Computed values

nickel titanium austenite; vdW-DF-cx; polycrystalline shear modulus G 28.1 GPa; aggregate Young's modulus 80.0 GPa; isotropic transverse contraction ratio 0.424; elastic stiffness c11 190 GPa; elastic stiffness c12 167 GPa; elastic stiffness c13 167 GPa [measured: Young's modulus = 83 GPa (austenite, approximate), Poisson's ratio = 0.33 (austenite), C11 = 180 GPa (B2), C12 = 150 GPa (B2); TiNi (phase not stated): shear modulus = 27 GPa (parent (austenite) phase)]
AlO(OH) in Pmn21; LAK; polycrystalline shear modulus G 137 GPa; aggregate Young's modulus 318 GPa; isotropic transverse contraction ratio 0.160; elastic stiffness c11 438 GPa; elastic stiffness c12 70.7 GPa; elastic stiffness c13 110 GPa [measured: shear modulus = 145.2 GPa (single crystal, Brillouin scattering)]
wurtzite zinc(II) oxide in P6_3mc; optB86b-vdW; polycrystalline shear modulus G 39.7 GPa; aggregate Young's modulus 109 GPa; isotropic transverse contraction ratio 0.369; elastic stiffness c11 194 GPa; elastic stiffness c12 117 GPa; elastic stiffness c13 102 GPa [measured: shear modulus = 46.8 GPa (zincite, single crystal, 298 K), Young's modulus = 123.5 GPa (ceramic, pore-free), Poisson's ratio = 0.34, C11 = 207 GPa (hexagonal, single crystal, 293 K, ultrasonic), C12 = 121.1 GPa (single crystal), C13 = 105.1 GPa (single crystal)]
MnSiO3 in P21/c; LAK; polycrystalline shear modulus G 48.3 GPa; aggregate Young's modulus 121 GPa; isotropic transverse contraction ratio 0.250; elastic stiffness c11 200 GPa; elastic stiffness c12 81.3 GPa; elastic stiffness c13 70.1 GPa
dicalcium cuprate in Immm; GGA-PBEsol; polycrystalline shear modulus G 68.3 GPa; aggregate Young's modulus 173 GPa; isotropic transverse contraction ratio 0.265; elastic stiffness c11 185 GPa; elastic stiffness c12 36.4 GPa; elastic stiffness c13 51.6 GPa
orthorhombic calcium metagermanate perovskite; revPBE+D3; polycrystalline shear modulus G 105 GPa; aggregate Young's modulus 261 GPa; isotropic transverse contraction ratio 0.248; elastic stiffness c11 298 GPa; elastic stiffness c12 107 GPa; elastic stiffness c13 101 GPa [measured: shear modulus = 109 GPa (perovskite, isotropic aggregate value)]
Mo2N in I41/amd; SCAN; polycrystalline shear modulus G 97.5 GPa; aggregate Young's modulus 266 GPa; isotropic transverse contraction ratio 0.365; elastic stiffness c11 583 GPa; elastic stiffness c12 166 GPa; elastic stiffness c13 252 GPa [measured: Mo2N (fcc, Fm-3m): Young's modulus = 401 GPa (film, nanoindentation)]
zinc-blende BP in F-43m; SCAN; polycrystalline shear modulus G 178 GPa; aggregate Young's modulus 399 GPa; isotropic transverse contraction ratio 0.120; elastic stiffness c11 371 GPa; elastic stiffness c12 77.4 GPa; elastic stiffness c13 77.4 GPa [measured: shear modulus = 136 GPa, Young's modulus = 362 GPa (polycrystal, nanoindentation), Poisson's ratio = 0.19, C11 = 315 GPa (zincblende), C12 = 100 GPa (293 K)]
Ti2AlC MAX phase; LDA; polycrystalline shear modulus G 124 GPa; aggregate Young's modulus 292 GPa; isotropic transverse contraction ratio 0.182; elastic stiffness c11 332 GPa; elastic stiffness c12 70.4 GPa; elastic stiffness c13 69.7 GPa [measured: shear modulus = 118 GPa (polycrystal, ultrasonic speeds of sound), Young's modulus = 277 GPa (MAX phase), Poisson's ratio = 0.19]
beryl (Be3Al2Si6O18); RPBE; polycrystalline shear modulus G 71.0 GPa; aggregate Young's modulus 186 GPa; isotropic transverse contraction ratio 0.308; elastic stiffness c11 275 GPa; elastic stiffness c12 114 GPa; elastic stiffness c13 105 GPa [measured: shear modulus = 78.8 GPa (beryl, single crystal, 298 K), Poisson's ratio = 0.309 (beryl, single crystal, 298 K, sample of density 2.698 g/cm3, Hill average from single-crystal elastic constants, ultrasonic pulse), C11 = 297.1 GPa (beryl, single crystal, 298 K, sea green beryl), C12 = 128.9 GPa (hexagonal, single crystal, 298 K), C13 = 118.5 GPa (hexagonal, single crystal, 298 K)]
potassium niobium oxide in Pm-3m; RPBE; polycrystalline shear modulus G 109 GPa; aggregate Young's modulus 267 GPa; isotropic transverse contraction ratio 0.226; elastic stiffness c11 350 GPa; elastic stiffness c12 69.3 GPa; elastic stiffness c13 69.3 GPa [measured: C11 = 255 GPa (cubic perovskite), C12 = 80 GPa (cubic, high-temperature cubic phase)]
FeCr2O4 in Fd-3m; BEEF-vdW; polycrystalline shear modulus G 60.0 GPa; aggregate Young's modulus 160 GPa; isotropic transverse contraction ratio 0.334; elastic stiffness c11 209 GPa; elastic stiffness c12 136 GPa; elastic stiffness c13 136 GPa [measured: shear modulus = 104.9 GPa (chromite, spinel, single crystal, 298 K), C11 = 322.5 GPa (chromite, single crystal, 298 K), C12 = 143.7 GPa (chromite, single crystal, 298 K)]
cubic urania; vdW-DF-cx; polycrystalline shear modulus G 96.1 GPa; aggregate Young's modulus 251 GPa; isotropic transverse contraction ratio 0.308; elastic stiffness c11 392 GPa; elastic stiffness c12 131 GPa; elastic stiffness c13 131 GPa [measured: shear modulus = 87.5 GPa (single crystal, 298 K, Voigt-Reuss-Hill average of ultrasonic single-crystal constants), Young's modulus = 219 GPa (fluorite, ceramic, 300 K, corrected to full density, sound speeds), Poisson's ratio = 0.32, C11 = 390 GPa (fluorite, single crystal, 298 K), C12 = 118.7 GPa (298 K)]
brucite (magnesium dihydroxide); BEEF-vdW; polycrystalline shear modulus G 25.8 GPa; aggregate Young's modulus 60.6 GPa; isotropic transverse contraction ratio 0.176; elastic stiffness c11 137 GPa; elastic stiffness c12 37.7 GPa; elastic stiffness c13 5.3 GPa [measured: shear modulus = 35.8 GPa (Brillouin elastic constants), C11 = 156.7 GPa (brucite, trigonal, single crystal, 300 K, Brillouin scattering), C12 = 44.4 GPa (brucite (CdI2-type, trigonal), single crystal, 300 K, Brillouin spectroscopy), C13 = 12 GPa (brucite, trigonal, single crystal, 300 K, Brillouin scattering)]
gadolinium hexaboride in Pm-3m; HSE; polycrystalline shear modulus G 102 GPa; aggregate Young's modulus 257 GPa; isotropic transverse contraction ratio 0.264; elastic stiffness c11 490 GPa; elastic stiffness c12 27.4 GPa; elastic stiffness c13 27.4 GPa [measured: Young's modulus = 209 GPa (polycrystal, 96.7% dense), C11 = 467 GPa (single crystal, 200 K, ultrasonic), C12 = 51 GPa (single crystal, 200 K, ultrasonic)]
orthorhombic OsB2 in Pmmn; LAK; polycrystalline shear modulus G 183 GPa; aggregate Young's modulus 460 GPa; isotropic transverse contraction ratio 0.254; elastic stiffness c11 558 GPa; elastic stiffness c12 167 GPa; elastic stiffness c13 119 GPa [measured: Young's modulus = 410 GPa (polycrystal, nanoindentation)]
rock-salt lead(II) sulfide; r2SCANh; polycrystalline shear modulus G 33.1 GPa; aggregate Young's modulus 83.9 GPa; isotropic transverse contraction ratio 0.265; elastic stiffness c11 142 GPa; elastic stiffness c12 18.4 GPa; elastic stiffness c13 18.4 GPa [measured: shear modulus = 34.3 GPa (isotropic-solid value), Young's modulus = 71.5 GPa (galena), Poisson's ratio = 0.28 (rock salt, ultrasonic sound velocity), C11 = 127 GPa (galena, single crystal, 298 K), C12 = 29.8 GPa (300 K)]
nantokite (cuprous chloride); AM05; polycrystalline shear modulus G 12.6 GPa; aggregate Young's modulus 35.1 GPa; isotropic transverse contraction ratio 0.397; elastic stiffness c11 66.8 GPa; elastic stiffness c12 52.1 GPa; elastic stiffness c13 52.1 GPa [measured: shear modulus = 8.9 GPa, Young's modulus = 24.8 GPa, Poisson's ratio = 0.396 (zincblende, Hill average from single-crystal stiffnesses, ultrasonic pulse), C11 = 45.4 GPa (sphalerite), C12 = 36.3 GPa (cubic, single crystal, 298 K)]
rhombohedral boron carbide; rVV10; polycrystalline shear modulus G 182 GPa; aggregate Young's modulus 429 GPa; isotropic transverse contraction ratio 0.182; elastic stiffness c11 501 GPa; elastic stiffness c12 105 GPa; elastic stiffness c13 71.1 GPa [measured: shear modulus = 185 GPa (ceramic, density 2.50 g/cm3, ultrasonic velocity), Young's modulus = 450 GPa (rhombohedral, 293 K), Poisson's ratio = 0.184 (polycrystal, 295 K, ultrasonic pulse-echo overlap)]
Y3Al5O12 garnet; r²SCAN; polycrystalline shear modulus G 113 GPa; aggregate Young's modulus 283 GPa; isotropic transverse contraction ratio 0.248; elastic stiffness c11 336 GPa; elastic stiffness c12 113 GPa; elastic stiffness c13 113 GPa [measured: shear modulus = 115.7 GPa (ceramic), Young's modulus = 282 GPa, Poisson's ratio = 0.25 (single crystal, 295 K, from measured single-crystal elastic constants), C11 = 334 GPa (single crystal, 298 K), C12 = 111.2 GPa (295 K)]
orthorhombic chrome carbide; vdW-DF-cx; polycrystalline shear modulus G 181 GPa; aggregate Young's modulus 462 GPa; isotropic transverse contraction ratio 0.275; elastic stiffness c11 518 GPa; elastic stiffness c12 236 GPa; elastic stiffness c13 246 GPa [measured: shear modulus = 182 GPa (polycrystal, ultrasonic interferometry), Young's modulus = 372.65 GPa (293 K), Poisson's ratio = 0.28]
bismuth orthosilicate in I-43d; HSE06+D3; polycrystalline shear modulus G 59.3 GPa; aggregate Young's modulus 140 GPa; isotropic transverse contraction ratio 0.179; elastic stiffness c11 158 GPa; elastic stiffness c12 30.0 GPa; elastic stiffness c13 30.0 GPa
gamma'-MoC in P63/mmc; rVV10; polycrystalline shear modulus G 125 GPa; aggregate Young's modulus 331 GPa; isotropic transverse contraction ratio 0.325; elastic stiffness c11 484 GPa; elastic stiffness c12 148 GPa; elastic stiffness c13 292 GPa [measured: MoC (hexagonal): Poisson's ratio = 0.204]
HfGeO4 in I41/a; optB88-vdW; polycrystalline shear modulus G 96.8 GPa; aggregate Young's modulus 254 GPa; isotropic transverse contraction ratio 0.312; elastic stiffness c11 415 GPa; elastic stiffness c12 171 GPa; elastic stiffness c13 136 GPa